Simulation summary

Crystal; Space group; System; expt.; Method; Result
Dy₃O₄Br; Cmcm; -; -; PBE; average volume per atom 18 Å³/atom
silver iron oxide (AgFeO₂); I4̄m2; -; -; r²SCAN+U; enthalpy of formation -1.0 eV/atom
LuAl3C3; P63/mmc; -; -; r2SCAN; "density 5.72 g/cm^3; energy relative to competing phases -86 meV/atom; atomization energy per atom 5.89 eV/atom"
boron monophosphide (BP); P6₃mc; -; BP (F-43m): volume 11.77 Å³/atom (diffraction); PBE; average volume per atom 12 Å³/atom
Ga₂Ni₂Ba; I4/mmm; -; -; r2SCAN; total magnetic moment per atom 0.0 μB per atom
BaPdZnAs2; I4/mmm; -; -; PBE; enthalpy of formation -0.7 eV/atom
manganese tetraboride (MnB₄); Immm; double counting: fixed, kelvin: 600; -; PBEsol+DMFT at 600 K with a fixed double counting, paramagnetic; "DMFT gap in the paramagnetic phase 0.0 eV; ratio of the DMFT effective mass to the band mass 2.1; DMFT Sommerfeld coefficient per mole of formula units 11.1 mJ/(mol K²); maximum single-axis long-lived local moment of the paramagnetic phase from DMFT 0.5 μ_B; largest equal-time local moment along one axis in DMFT 1.81 μ_B"
TaNaCs₂S₄; Cmc2₁; -; -; r2SCAN; enthalpy of formation -1.5 eV/atom
PdRe₃Si₄; R3; -; -; r2SCAN; "density 11.82 g/cm^3; energy relative to competing phases 125 meV/atom; atomization energy per atom 5.97 eV/atom; electronic DOS g(EF) 0.44 per eV per atom"
Ru₄TaTi₂Si; P4/mmm; -; -; r2SCAN; "shear modulus 125 GPa; elastic modulus (E) 321 GPa"
CaCu5-type Co₅Y; -; -; -; PBEsol+DMFT at 600 K with a fixed double counting; "DMFT magnetic-ion character of the band-edge states (lesser of the two edge values, 0 if there is no gap or a broad band defines it) 0.0 %; mean long-time local moment on cobalt in dynamical mean-field theory 0.7 μ_B"
GdPd4AgCd4; P4/m; -; -; r2SCAN; "density 10.41 g/cm^3; energy relative to competing phases 22 meV/atom; atomization energy per atom 3.22 eV/atom; electronic DOS g(EF) 0.39 per eV per atom"